Computed values

compound, space group, case, method, volume [Å³ per atom], measured
orthorhombic Al₄Pt, "Ccce, no. 68", -, PET-OMat-S (machine-learned potential), 17.8, -
rhombohedral ordered Sn₀.₅Si₀.₅O₂, "R3̄m, no. 166", -, PBE, 22.8, -
cubic ordered Ba₀.₅Sr₀.₅TiO₃, "Fm3̄m, no. 225", uniaxial strain ∥ [110]: +1%, r2SCAN, 12.5, -
trigonal ordered W₀.₅Mo₀.₅Al₅, "P312, no. 149", at 12 GPa, EAM (force field), 15.1, -
orthorhombic ordered ZnS₀.₂Se₀.₆Te₀.₂, "Imm2, no. 44", +1.6% biaxial strain parallel to (001), PET-OMAD-S (machine-learned potential), 23.1, -
tetragonal tin diselenide, "P4₂/mnm, no. 136", -, PBE+D3(BJ), 27.6, SnSe2 (P-3m1): volume = 25.74 Å³/atom (diffraction)
Cs2AuInI6, P4/mmm, -, PET-OMat-S (machine-learned potential), 43.2, -
cubic Fe₄LaP₁₂, "Im3̄, no. 204", +1% biaxial strain parallel to (001), MS2, 14.1, unstrained Fe4LaP12 (Im-3): volume = 14.13 Å³/atom (diffraction)
tetragonal O₅RuW, "I4mm, no. 107", -, PBEsol, 16.8, -
ScN, Fm-3m, +2% uniaxial strain along [111], MACE-MPA-0 (machine-learned potential), 11.7, unstrained ScN (Fm-3m): volume = 10.94 Å³/atom (diffraction)
rhombohedral NiPd, "R3̄m, no. 166", uniaxial strain ∥ [112̄0]: -1%, SevenNet-l3i5 (machine-learned potential), 13.4, -
orthorhombic Cd₂HgSTe₂, "Imm2, no. 44", uniaxial strain ∥ [001]: -1.6%, Stillinger-Weber (force field), 30.5, -
2H-tungsten disulfide, "P6₃/mmc, no. 194", -, rev-vdW-DF2, 18.0, volume = 17.68 Å³/atom (diffraction)
cubic silver, "Fm3̄m, no. 225", -, PBE, 17.8, "volume = 17.05 Å³/atom (293 K, diffraction)"
A15 vanadium-gallium, -, FM, PBE, 13.8, -
tetragonal Ga₄IrLa₂Pd₃, "P4mm, no. 99", -, PBE, 19.9, -